When ordered Ga$_{0.75}$Al$_{0.25}$P$_{0.5}$As$_{0.5}$ (P3m1, no. 156) (uniaxial strain ε = +2.4% along [1$\bar{1}$00]) is calculated with r²SCAN (remark: without LO-TO splitting), the maximum zone-center phonon frequency (no LO-TO splitting) is 415 cm-1.
We ran PET-OMAD-S+D3(BJ) (machine-learned potential) on ordered Hg$_{0.5}$Cd$_{0.5}$Se$_{0.75}$Te$_{0.25}$ (Pm, no. 6) ((100) plane strained biaxially by +1.5%) (remark: without LO-TO splitting) and found that its maximum zone-center phonon frequency (no LO-TO splitting) is 193 cm-1.
We ran MACE-MPA-0 (machine-learned potential) on SrCdSbH (P3m1) (remark: without LO-TO splitting) and found that its maximum zone-center phonon frequency (no LO-TO splitting) is 1095 cm-1.
We ran r²SCAN on silicon(IV) sulfide (P3$_{2}$21, no. 154) (under 1.5 GPa) (remark: without LO-TO splitting) and found that its maximum zone-center phonon frequency (no LO-TO splitting) is 553 cm-1. Measurements on SiS2 (bulk chain structure of edge-sharing tetrahedra, Ibam) at ambient pressure find a highest zone-centre phonon of 630 cm⁻¹ (Raman).
We ran r²SCAN on ordered Ga$_{0.5}$Al$_{0.5}$P (Cm, no. 8) (constrained to the GaAlAs$_{2}$ lattice) (remark: without LO-TO splitting) and found that its maximum zone-center phonon frequency (no LO-TO splitting) is 383 cm-1.
When MoP (P-6m2) is calculated with PET-OMat-S (machine-learned potential) (remark: without LO-TO splitting), the maximum zone-center phonon frequency (no LO-TO splitting) is 403 cm-1. As measured, it has a highest zone-centre phonon of 409 cm⁻¹ (single crystal, Raman at room temperature).
We ran SevenNet-l3i5 (machine-learned potential) on ordered Ga$_{0.2}$In$_{0.8}$N (I4/m, no. 87) (remark: without LO-TO splitting) and found that its maximum zone-center phonon frequency (no LO-TO splitting) is 509 cm-1.
We ran r²SCAN on strontium titanium oxide (P2$_{1}$/m, no. 11) (uniaxial strain ε = +1.5% along [001]) (remark: without LO-TO splitting) and found that its maximum zone-center phonon frequency (no LO-TO splitting) is 843 cm-1. Experimentally, unstrained SrTiO3 (cubic perovskite, Pm-3m) has a highest zone-centre phonon of 544 cm⁻¹ (single crystal, 300 K, infrared ellipsometry).
We ran HSE06+D3 on As$_{2}$Bi$_{4}$Se$_{3}$ (P$\bar{3}$m1, no. 164) (uniaxial ε_[1$\bar{1}$00] = -3%, ε$_{⊥}$ = 0) (remark: without LO-TO splitting) and found that its maximum zone-center phonon frequency (no LO-TO splitting) is 192 cm-1.
We ran MACE-MPA-0 (machine-learned potential) on LuO$_{4}$W (P2/c, no. 13) (+2.4% (010) biaxial strain, out-of-plane dimension fixed) (remark: without LO-TO splitting) and found that its maximum zone-center phonon frequency (no LO-TO splitting) is 689 cm-1.
We ran PET-OMat-S (machine-learned potential) on GaLa$_{3}$Zn$_{2}$ (Cmmm, no. 65) (remark: without LO-TO splitting) and found that its maximum zone-center phonon frequency (no LO-TO splitting) is 131 cm-1.
When 1T-NbTe2 (P-3m1) (at 0.5 GPa) is calculated with rVV10 (remark: without LO-TO splitting), the maximum zone-center phonon frequency (no LO-TO splitting) is 245 cm-1. When NbTe2 (monoclinic distorted 1T, C2/m) at ambient pressure is measured, the highest zone-centre phonon is 254.1 cm⁻¹ (Raman spectroscopy).